With r2SCAN meta-GGA, we obtain for AlLuO3 (10-1) (P2_1/m) a surface energy per unit area of 1.46 J/m^2. Calculations on LiNbO3-type ZnGeO3 (R3c) with DD-r2SCANH with spin-orbit coupling yield a DD-r²SCANH E_g(min. direct) − E_g(fundamental) of 0.00 eV. Calculations on NbCuO3 (R3c) with r2SCAN+U yield a bulk modulus B of 171 GPa. Calculations on PdBiO2 (P2_1/m) with r2SCAN meta-GGA yield an atomic volume of 16.1 A^3/atom. With r2SCAN+rVV10, we obtain for Y2Si2O7 (C2/c) a shear modulus G of 45 GPa and a Young's modulus of 121 GPa. When Y2Si2O7 (C2/m) is measured, the shear modulus is 65 GPa. When Y2Si2O7 (beta (type C), C2/m) is measured, the Young's modulus is 188 GPa (ceramic, 300 K, nanoindentation). Calculations on Zr2YLi7N6 (P-31m) with r2SCAN meta-GGA yield a shear modulus G of 116 GPa and a Young's modulus of 268 GPa. With RPBE, we obtain for La3Ge2Si (010) (Cmcm) (remark: on (010), next to La and Si) a ΔE‡(N2* dissociation, RPBE) of 0.36 eV, a transition-state energy E_TS for dissociative adsorption of N2 with the RPBE functional of -0.06 eV and a RPBE dissociative adsorption energy of N2 (adjacent fragments) of -1.92 eV. Calculations on B9C2N9 (P-6m2) with r2SCAN+rVV10 yield a bulk modulus B of 148 GPa. With HSE06 hybrid DFT, we obtain for LaAsS (Pnma) a computed band-gap energy of 0.00 eV. Calculations on ZnPt2Li (111) (Fm-3m) with r2SCAN meta-GGA yield a work function of 3.67 eV. With r2SCAN meta-GGA, we obtain for Al6Cu6Y (001) (Immm) (remark: on the Al side of (001), nearest to Al and Cu) an activation barrier E_a for NH3(ads) dissociation calculated with the r2SCAN functional of 1.11 eV, an E_TS(NH3 dissociation, r²SCAN) of -0.12 eV and a r2SCAN final-state (FS) energy of NH3 split into neighbouring adsorbates of -0.97 eV. Calculations on SnCu2Te3 (Imm2) with r2SCAN+rVV10 yield an enthalpy of formation of -0.15 eV per atom. In experiments on SnCu2Te3 (phase not stated), the formation enthalpy is -118.7 kJ/mol (298 K, EMF). Calculations on Sn2Ba3O7 (I4/mmm) with r2SCAN meta-GGA yield a density ρ of 6.81 g cm⁻³ and a cohesive energy E_c of 5.26 eV per atom. Calculations on GaFe4Mn (12-2) (P-1) with r2SCAN meta-GGA yield a work function of 4.56 eV. With r2SCAN+rVV10, we obtain for TaNbO5 (Cc) a bulk modulus B of 134 GPa. Calculations on ZnMgSr3As2Se2 (R3m) (start: r²SCAN) with G0W0@r2SCAN yield a minimum direct gap from r²SCAN-based G₀W₀ of 2.09 eV and a r2SCAN-based G0W0 direct–fundamental gap difference of 0.00 eV. Calculations on Pb2TaS2 (P63/mmc) with vdW-DF3-opt2 yield a density ρ of 9.26 g cm⁻³, a formation energy ΔE_cp relative to the most competing phases of 44 meV atom⁻¹ and a N(E_F) of 0.43 per eV per atom. Calculations on CuLi2Cs3Te3 (001) (Cmme) with HSE06, as a correction to r2SCAN+rVV10 yield an ionization energy (HSE06) of 2.13 eV and a hybrid-functional (HSE06) electron affinity at the most stable facet of -0.08 eV. Calculations on Mo2Ti2N5 (C2/m) (NM calculation) with r2SCAN meta-GGA yield a density ρ of 6.44 g cm⁻³, a cohesive energy E_c of 6.07 eV per atom and a N(E_F) of 0.25 per eV per atom. Calculations on CsCdAs (P63/mmc) with r2SCAN meta-GGA yield a density ρ of 5.03 g cm⁻³, a formation energy ΔE_cp relative to the most competing phases of 22 meV atom⁻¹ and a cohesive energy E_c of 2.07 eV per atom. With r2SCAN meta-GGA, we obtain for Lu4Sr3O9 (R3) a magnetic moment of 0.00 μB per atom. Calculations on SnLa2F8 (R-3m) with HSE06 hybrid DFT yield a computed band-gap energy of 4.90 eV. Calculations on Ti9Hf2AuO24 (P2) with HSE06 hybrid DFT yield an enthalpy of formation of -2.93 eV per atom. Calculations on Fe3Mn3Zr4Si2 (11-20) (P-6m2) with r2SCAN meta-GGA yield a work function of 4.09 eV.